When Sc<sub>4</sub>SbTe<sub>4</sub> (C2/m) (under uniaxial strain of -3% in the [001] direction) is calculated with PET-MAD-S 1.6 (machine-learned potential), the volume is 27.7 Å³ per atom.
When BaSrPd<sub>2</sub>Ag (C2) is calculated with AM05, the volume is 24.8 Å³ per atom.
We ran GGA-PBEsol on BeZnS2 (Pmc21) and found that its volume is 16.6 Å³ per atom.
When MgNbRh<sub>2</sub> (P4/mmm) is calculated with PET-OMat-S (machine-learned potential), the volume is 15.9 Å³ per atom.
We ran HSEsol on alpha-VIr and found that its volume is 13.2 Å³ per atom. Experiment gives it a volume of 13.67 Å³/atom (diffraction).
We ran r²SCAN on Mg<sub>4</sub>NiRh (Cmmm) (-1% (010) biaxial strain) and found that its volume is 16.5 Å³ per atom.
When Ru<sub>2</sub>Al<sub>3</sub> (I4/mmm) (under uniaxial strain of +1% in the [100] direction) is calculated with HSE, the volume is 13.5 Å³ per atom.
We ran AM05 on SrAg<sub>2</sub>Zn (R3m) and found that its volume is 23.8 Å³ per atom.
We ran r²SCAN on KClF6 (R-3) and found that its volume is 14.1 Å³ per atom.
When Y<sub>3</sub>GeTeSe (C2) is calculated with SevenNet-l3i5 (machine-learned potential), the volume is 26.7 Å³ per atom.
When Co<sub>3</sub>NiRu<sub>4</sub> (Im-3m) is calculated with GGA-PBEsol, the volume is 12.0 Å³ per atom.
We ran PET-MAD-S 1.6 (machine-learned potential) on Y<sub>2</sub>AuPd (Fm-3m) and found that its volume is 22.3 Å³ per atom.
When B2 AlRu is calculated with PET-OMAD-S (machine-learned potential), the volume is 13.2 Å³ per atom. Experiment gives AlRu (Pm-3m) a volume of 13.39 Å³/atom (diffraction).
We ran rVV10 on Zn2SeCl2 (C2/m) (remark: doubtful: it relaxed to a cell whose proportions differ from the given one's by over 8%) and found that its volume is 21.1 Å³ per atom.
We ran DFT-LDA on MoAlB<sub>4</sub> (P6/mmm) (under uniaxial strain of -2.4% in the [1-100] direction) and found that its volume is 8.2 Å³ per atom.
When Ta2TiCo9 (P-3m1) is calculated with HSE, the volume is 11.4 Å³ per atom.